Simulation summary

tetragonal ordered ZnS0.5Se0.5 (P-4m2) by HSE06 -> calculated smallest direct gap 2.678 eV
Ag2Au2Sn (Cm) by r²SCAN-L -> density of states within about 0.4 eV of the Fermi level 0.291 states/eV per atom
hexagonal Mo2BSn (P63/mmc) by r2SCAN -> phonon-limited resistivity at 300 K 35.6 μΩ cm
TaMoAuPt (Pmmm) by r2SCAN (remark: without LO-TO splitting) -> top optical phonon 200 cm-1
Pb3CdSnS5 (R3m), +1% uniaxial strain along [0001] by HSE06 -> calculated smallest direct gap 0.806 eV, energy relative to the unstrained cell 0.479 meV/atom, uniaxial stress, positive in tension 0.630 GPa
monoclinic ordered MgSb1.5As0.5 (C2) by r2SCAN -> energy of formation -0.29 eV/atom
monoclinic Ta2NbCN2 (Pm) by HSE06 -> energy of formation -0.99 eV/atom
cubic TiRu3C (Pm-3m), at the lattice parameters of ZrRu3C by r2SCAN -> density of states within about 0.2 eV of the Fermi level 0.284 states/eV per atom, Drude plasma energy (mean over directions) 3.781 eV, resistivity times mean free path, ρλ (mean over directions) 17.93 10⁻¹⁶ Ω m²
Zr3Cu (P4/mmm) by r2SCAN (remark: without LO-TO splitting) -> top optical phonon 194 cm-1
BaSrMgAs2 (Cmc21) by MACE-MPA-0 (machine-learned potential) -> bulk modulus 36 GPa
cubic TaAgCu4 (F-43m) by HISS -> lowest optical phonon at the zone centre (negative if imaginary) 92.64 cm⁻¹
orthorhombic MgY2Rh2 (Immm), at p = 6 GPa by MACE-MPA-0 (machine-learned potential) -> lowest optical phonon at the zone centre (negative if imaginary) 105.4 cm⁻¹
tetragonal SrLa2Se2F4 (I4/mmm) by r2SCAN -> lowest optical phonon at the zone centre (negative if imaginary) 67.29 cm⁻¹, mean electronic relative permittivity 4.605, long-wavelength refractive index (mean over directions) 2.146
Cu3PO4 (P-43m) by r2SCAN -> density 5.306 g/cm³, mean distance to the nearest neighbour 1.754 Å, lattice constant a 4.471 Å, mean distance from the O site to its 4 nearest neighbours 1.960 Å
monoclinic MgV2S6 (C2/m), (001)-plane biaxial strain: +3% by SOGGA11-X -> calculated smallest direct gap 3.228 eV
cubic Ta3NbCo4Si4 (P-43m) by GAM -> mean electron mass 0.27 m_e
orthorhombic barium trisulfide (Aea2), under uniaxial strain of -1.2% in the [010] direction by r2SCAN (remark: without LO-TO splitting) -> top optical phonon 477 cm-1
monoclinic NSe (C2/c), at p = 2 GPa by HSE12s -> calculated band gap 2.55 eV
rhombohedral In2Al5P3Bi4 (R3m) by WC -> calculated band gap 0.00 eV
tetragonal CaZn3Te4 (P-4m2) by HSE06 -> calculated smallest direct gap 2.183 eV
CaGeF6 (R-3) by PET-MAD-S 1.6 (machine-learned potential) -> volume 14.2 Å³/atom
rhombohedral Lu2OSeF2 (R-3m), at the lattice parameters of La2OSeF2 by HSE06 -> calculated band gap 2.60 eV
monoclinic SrCaGe2Se4 (P2/m), (001)-plane biaxial strain: +1.2% by r²SCAN+rVV10 -> energy relative to the unstrained cell 1.956 meV/atom, mean in-plane stress, positive in tension 1.016 GPa
hexagonal Cd2MnS3 (P63mc), (11-20)-plane biaxial strain: +3% by r2SCAN (remark: not the ground state) -> net moment 0.83 μB/atom
layered LiCoO2 (R-3m), +2.4% uniaxial strain along [1-100] by PET-MAD-S 1.6+D3(BJ) (machine-learned potential) -> mean lattice thermal conductivity at 300 K 23.89 W/(m K), lattice thermal conductivity across the c axis at 300 K 32.30 W/(m K), lattice thermal conductivity along the c axis at 300 K 7.091 W/(m K), mean lattice thermal conductivity at 300 K with a single isotope of each element 24.35 W/(m K); vs experiment: unstrained LiCoO2 (R-3m): thermal conductivity 4 W/(m K) (polycrystal, 280 K, steady-state)
triclinic Cu4Zn2Sn2Se7S (P1) by PET-MAD-S 1.6+D3(BJ) (machine-learned potential) -> energy of formation -0.47 eV/atom
SrZn2Bi2 (P-3m1) by r²SCAN+SOC -> calculated band gap 0.00 eV
MgTiAuPt (F-43m) by LDA -> density of states within about 0.2 eV of the Fermi level 0.768 states/eV per atom, mean Fermi velocity 4.051 10⁵ m/s
tetragonal RhSn2 (I4/mcm), (001)-plane biaxial strain: -1% by HISS -> lowest optical phonon at the zone centre (negative if imaginary) 103.4 cm⁻¹
orthorhombic AgSbO2 (Pnma) by DD-r²SCANH -> calculated smallest direct gap 2.507 eV
monoclinic ZrTiWSi6 (P2) by WC -> density of states within about 0.2 eV of the Fermi level 0.260 states/eV per atom
Mg5SSe4 (Immm), at 8 GPa by r²SCAN-L -> calculated band gap 2.48 eV